First-principles data

Co6 Mn1 Sn3 Zr2 (space group Immm, orthorhombic) | DFT (r2SCAN) | formation energy: -0.30 eV atom⁻¹
Zr2PtS6 (space group P-3m1), +3% uniaxial strain along [1-100] | rVV10 | E_strain: 7.841 meV per atom | uniaxial tensile stress (negative in compression): 3.854 GPa
Au2 F8 Mg1 (space group C2/m, monoclinic), -4.5% biaxial (001) strain at constant perpendicular cell length | r²SCAN+D3(BJ) | lowest Γ-point phonon frequency excluding acoustic modes (imaginary reported as negative): -45.26 cm-1
Ag1 Hg1 Li1 Si1 Te4 (space group I-4, tetragonal) | SevenNet-l3i5 (machine-learned potential) | elastic stiffness constant C44: 14.72 GPa | Hill-averaged Poisson ratio: 0.328 | longitudinal sound speed in the polycrystalline material: 2.854 km s⁻¹ | transverse acoustic velocity vT in polycrystalline form: 1.445 km s⁻¹ | θD from elastic constants: 152.1 K
TiNbMoIr (space group F-43m) | BEEF-vdW | lowest Γ-point phonon frequency excluding acoustic modes (imaginary reported as negative): 174.4 cm-1
Au1 Cl3 Cs1 K3 (space group Pm-3m, cubic), +3% biaxial strain parallel to (111) | DFT-PBEsol | computed electronic band gap: 3.73 eV
Al1 As2 Ga3 Sb2 (space group P3m1, trigonal) | hybrid DFT (HSE06) | computed electronic band gap: 0.22 eV
Cd2 K2 S4 Sr1 (space group C2/m, monoclinic), lattice fixed to that of K2SrZn2S4 | DFT (r2SCAN) | computed Eg^dir: 2.229 eV
Au1 Ba1 Sn3 (space group I4mm, tetragonal) | hybrid DFT (HSE06) | V/N: 28.5 Å3/atom [lab value: volume 27.75 Å³/atom (293 K, diffraction)]
BaMg2Au (space group Cmcm) | DFT (r2SCAN) | GH: 17.50 GPa | aggregate Young's modulus Y (VRH): 44.31 GPa | Hill-averaged Poisson ratio: 0.266 | longitudinal sound speed in the polycrystalline material: 3.137 km s⁻¹ | transverse acoustic velocity vT in polycrystalline form: 1.771 km s⁻¹ | θD from elastic constants: 192.0 K
Sr2ZnCuO4 (space group Amm2) | HISS | magnetic moment per atom: 0.12 μ_B/atom
Ag1 Ir1 Ti2 (space group P4/mmm, tetragonal) | hybrid DFT (HSE06) | computed electronic band gap: 0.00 eV
Ba2 Ir1 N1 Zn1 (space group P4/mmm, tetragonal) | rev-vdW-DF2 | near-Fermi-level density of states (DOS, window half-width ≈ 0.2 eV): 0.482 states/eV per atom
B1 Ga2 In1 Sb4 (space group Pm, monoclinic), +2% biaxial strain parallel to (001) | hybrid DFT (HSE06) | V/N: 28.2 Å3/atom
Cd1 Cu4 Mg1 O6 (space group Pmm2, orthorhombic) | hybrid DFT (HSE06) | formation energy: -0.87 eV atom⁻¹
C2 Hf3 N2 Zr1 (space group Cmmm, orthorhombic) | DFT (LDA) | V/N: 11.7 Å3/atom
Co1 Cu2 In2 (space group P3m1, trigonal), pressurized to 4 GPa | PET-OMat-S (machine-learned potential) | V/N: 16.0 Å3/atom
HfAg (space group P21/m), on the lattice of HfPd | WC | near-Fermi-level density of states (DOS, window half-width ≈ 0.2 eV): 0.982 states/eV per atom | average vF: 2.656 10⁵ m/s
Al3 As6 Ga1 In2 (space group P31m, trigonal) | DFT (r2SCAN) (remark: doubtful) | ε∞ (isotropic average): 9.636 | long-wavelength refractive index n∞ averaged over polarisation directions: 3.104
Ge1 Si1 (space group Cm, monoclinic) | DFT (r2SCAN) | V/N: 21.4 Å3/atom
AlN (space group F-43m), at 3 GPa | PET-MAD-S 1.6 (machine-learned potential) | κl,avg (300 K): 319.9 W m⁻¹ K⁻¹ | orientation-averaged phonon thermal conductivity at room temperature for isotopically pure material: 320.4 W m⁻¹ K⁻¹ [lab value: AlN (P63mc) at ambient pressure: thermal conductivity 285 W/(m K) (300 K)]
Ag1 Hf1 Pt1 Zn1 (space group I-4m2, tetragonal), lattice fixed to that of HfRhPtZn | HISS+SOC | computed electronic band gap: 0.00 eV
InSb (space group P21/m) | DFT-PBEsol | V/N: 27.0 Å3/atom [lab value: InSb (F-43m): volume 33.98 Å³/atom (diffraction)]
orthorhombic perovskite YInO3, pressurized to 1.5 GPa | DFT (r2SCAN) | computed electronic band gap: 3.49 eV [lab value: YInO3 (P63cm) at ambient pressure: band gap 3.8 eV (powder, diffuse reflectance edge)]
L12-ordered Au3Cu, -1% biaxial strain parallel to (110) | hybrid DFT (HSE06) | lowest Γ-point phonon frequency excluding acoustic modes (imaginary reported as negative): 82.55 cm-1
Ba1 F4 Hg1 (space group P4/mmm, tetragonal) | DFT-PBEsol (remark: doubtful: two programs disagree under PBEsol) | k (193 nm): 0.469
S1 Sc2 (space group I4/mmm, tetragonal) | hybrid DFT (HSE06) | V/N: 17.5 Å3/atom
Bi1 Li1 Ru1 Zr1 (space group F-43m, cubic) | DFT-PBEsol | elastic stiffness constant C44: 70.72 GPa | Hill-averaged Poisson ratio: 0.309 | longitudinal sound speed in the polycrystalline material: 4.594 km s⁻¹ | transverse acoustic velocity vT in polycrystalline form: 2.417 km s⁻¹ | θD from elastic constants: 312.0 K
Ni2 O4 Sn1 (space group Fd-3m, cubic) | DFT (r2SCAN) (remark: not the ground state; without LO-TO splitting) | highest optical phonon frequency at Γ: 678 cm-1
NaMgAuF6 (space group P312) | SCAN | V/N: 13.0 Å3/atom
Au1 Cs5 O2 Se1 (space group P4/mmm, tetragonal) | r²SCAN+D4 | V/N: 37.1 Å3/atom
MgTlO6Br (space group P312), on the lattice of MgTlO6I | DFT (r2SCAN) | computed electronic band gap: 0.00 eV